{"formula": "FeMoNi₂", "sg": "Pmmm", "case": "under biaxial strain of +1% in the (001) plane", "xc": "MACE-MPA-0 (machine-learned potential)", "V/N [Å³ per atom]": 12.5}
{"formula": "AgTaP2", "sg": "R-3m", "case": "at 10 GPa", "xc": "GGA-PBEsol", "V/N [Å³ per atom]": 15.3}
{"formula": "HfPtSi", "sg": "Pnma", "experiment": "volume 15.91 Å³/atom (diffraction)", "xc": "GGA-PBE", "V/N [Å³ per atom]": 16.2}
{"formula": "HfTiC2", "sg": "R-3m", "xc": "GGA-PBEsol", "V/N [Å³ per atom]": 11.1}
{"formula": "defect chalcopyrite cadmium gallium telluride", "case": "under biaxial strain of +2% in the (100) plane", "experiment": "unstrained CdGa2Te4 (I-4): volume 31.32 Å³/atom (diffraction)", "xc": "PET-OMAD-S+D3(BJ) (machine-learned potential)", "V/N [Å³ per atom]": 30.1}
{"formula": "bismuth telluride chloride", "sg": "P6₃mc", "case": "under biaxial strain of -0.8% in the (0001) plane", "xc": "PET-OMAD-S+D3(BJ) (machine-learned potential)", "V/N [Å³ per atom]": 30.0}
{"formula": "BN₂Sc", "sg": "I4₁/amd", "case": "pressure: 5 GPa", "xc": "GGA-PBE", "V/N [Å³ per atom]": 9.8}
{"formula": "Ga₂InN₃", "sg": "P3m1", "case": "+2.4% strain applied along the [11̄00] axis", "xc": "GFN1-xTB (tight binding)", "V/N [Å³ per atom]": 14.4}
{"formula": "In₄O₁₂Si₃", "sg": "I4̄3d", "xc": "MACE-MPA-0 (machine-learned potential)", "V/N [Å³ per atom]": 13.0}
{"formula": "Cr2OSI2", "sg": "Pmm2", "xc": "rev-vdW-DF2", "V/N [Å³ per atom]": 22.9}
{"formula": "Mo₂Pd₃", "sg": "Cmcm", "xc": "GGA-PBE", "V/N [Å³ per atom]": 15.2}
{"formula": "MnO₆Zn₅", "sg": "P3m1", "case": "-1.5% strain applied along the [112̄0] axis", "xc": "PET-OMat-S (machine-learned potential)", "V/N [Å³ per atom]": 12.6}